Calculated properties

Cd4S3Se (Pm) was studied in PBE0@PBE, where its calculated smallest direct gap equals 2.625 eV.

Ca2SbTaO6 (I4/m) (at a pressure of 4 GPa) was studied in GGA-PBE, where its electron effective mass equals 0.58 m_e.

NbMo3 (Pm-3m) was studied in GGA-PBE (remark: without LO-TO splitting), where its highest zone-center phonon equals 241 cm-1.

Within GGA-PBEsol, PdPt3Ge2Si2 (Pm) is found to have a mean distance from the Pt site to its 10 nearest neighbours of 2.694 Å.

Within AM05, Na2TlIn (F-43m) is found to have a density of states within about 0.2 eV of the Fermi level of 0.278 states/eV per atom and a mean Fermi velocity of 7.361 10⁵ m/s.

When unstrained CdS (P63mc) is measured, the band gap is 2.4 eV (bulk). Within r²SCAN, wurtzite CdS (P63mc) (+2% uniaxial strain along [11-20]) is found to have a calculated band gap of 1.66 eV.

Measurements on unstrained BP (zinc blende, F-43m) find a highest zone-centre phonon of 794 cm⁻¹ (300 K, Raman scattering). BP (P-6m2) (-1% biaxial strain in the (0001) plane) was studied in rev-vdW-DF2 (remark: without LO-TO splitting), where its highest zone-center phonon equals 1001 cm-1.

TiSnO4 (Cmmm) was studied in revPBE, where its calculated band gap equals 1.79 eV.

Within PBE+D3(BJ), Mo2S3Te (Imm2) (at 6 GPa) (remark: doubtful: the gap is so narrow that the bands may be inverted) is found to have a hole mass (harmonic mean over directions) of 2.654 m_e.

Measurements on GeTe (R3m) find a highest zone-centre phonon of 140 cm⁻¹ (rhombohedral, A1 mode, Raman). alpha-GeTe was studied in PET-OMat-S (machine-learned potential) (remark: without LO-TO splitting), where its highest zone-center phonon equals 147 cm-1.

Within rSCAN, ellisite (Tl3AsS3) is found to have a formation energy of -0.40 eV/atom.

In experiments on unstrained Ag2S (P21/c), the volume is 18.93 Å³/atom (diffraction). Ag2S (Cmcm) ((001)-plane biaxial strain: -1.5%) was studied in MACE-MPA-0 (machine-learned potential) (remark: doubtful: it relaxed to a cell whose proportions differ from the given one's by over 8%), where its volume equals 22.7 Å³/atom.

IrPtAl2 (P4/mmm) (+3% biaxial strain parallel to (001), zero out-of-plane strain) was studied in revTPSS, where its density of states within about 0.2 eV of the Fermi level equals 0.272 states/eV per atom and its mean Fermi velocity equals 7.693 10⁵ m/s.

SrAl2Si2 (P-3m1) was studied in optB86b-vdW, where its density of states within about 0.2 eV of the Fermi level equals 0.129 states/eV per atom.

Within LDA, PrHg2 (P6/mmm) (remark: not the ground state) is found to have a largest spin moment on one atom of 2.290 μB.

Within GGA-PBEsol, Ba2ZrTiO6 (P4/mmm) ((100)-plane biaxial strain: -0.5%) is found to have a volume of 13.6 Å³/atom.

Within PET-MAD-S 1.6 (machine-learned potential), ScF3 (Pm-3m) is found to have a shear modulus (Hill average) of 42.37 GPa, a Young's modulus (Hill average) of 110.7 GPa, an elastic constant C11 of 246.6 GPa, an elastic constant C12 of 19.57 GPa, an elastic constant C44 of 18.71 GPa and a Poisson's ratio (Hill average) of 0.306.

B2 RuGa (Pm-3m) was studied in rev-vdW-DF2, where its bulk modulus equals 206 GPa.

Within GGA-PBEsol, NbWO5 (Amm2) (+1.2% biaxial strain in the (001) plane) is found to have a volume of 13.7 Å³/atom.

D03 Cu3Al (Fm-3m) (on the lattice of Ni3Al) was studied in LDA, where its density of states within about 0.2 eV of the Fermi level equals 0.243 states/eV per atom and its mean Fermi velocity equals 12.28 10⁵ m/s.

Tm2CoAl2Ge4 (Cmce) was studied in GGA-PBE, where its lattice constant a equals 5.726 Å, its lattice constant b equals 14.72 Å and its lattice constant c equals 7.566 Å.

Within LDA+U, Li2CoTiO4 (C2/m) is found to have a largest spin moment on one atom of 2.639 μB.

Y2VAs2O2 (P-6m2) (at a pressure of 2.5 GPa) was studied in r²SCAN, where its magnetic moment equals 0.43 μB/atom.

Within GGA-PBEsol, Ru7Rh3 (P-6m2) is found to have a formation energy of 0.00 eV/atom.